Simulation summary

compound; symmetry; method; average volume per atom [Å³/atom]; experimental value
Rb2MnH5; P4/mmm; r2SCAN meta-GGA; 18.3; -
Mn2I3F; C2; r2SCAN+U+rVV10; 31.0; -
Hf2ZrS6; P-31m; r2SCAN+rVV10; 22.5; -
TlAgCdSe2; I-4m2; r2SCAN+rVV10; 25.4; -
Li4Eu3Sb4; Immm; r2SCAN+rVV10; 24.3; -
SrAuSi3; I4mm; r2SCAN meta-GGA; 19.4; -
BaNbO3Br; I4mm; r2SCAN+rVV10; 18.5; -
KSCN; Cm; r2SCAN meta-GGA; 24.7; KSCN (Pbcm): volume 20.93 Å³/atom (diffraction)
Re2BeB2; Cmmm; r2SCAN meta-GGA; 9.6; -
Ba2BN2H; Cmcm; r2SCANh; 19.3; -
YCl3; P63/m; vdW-DF-cx; 23.1; YCl3 (C2/m): volume 31.05 Å³/atom (diffraction)
ScCoSi2; Cmcm; r2SCAN meta-GGA; 13.7; -
CrIr3; P63/mmc; DFT (PBE); 13.8; -
Ba2BiScO6; R-3; DFT (PBE); 15.1; -
YHfTaO6; Pc; r2SCAN meta-GGA; 12.1; -
FeO2; I-42d; r2SCAN meta-GGA; 14.8; FeO2 (P1): volume 14.21 Å³/atom (diffraction)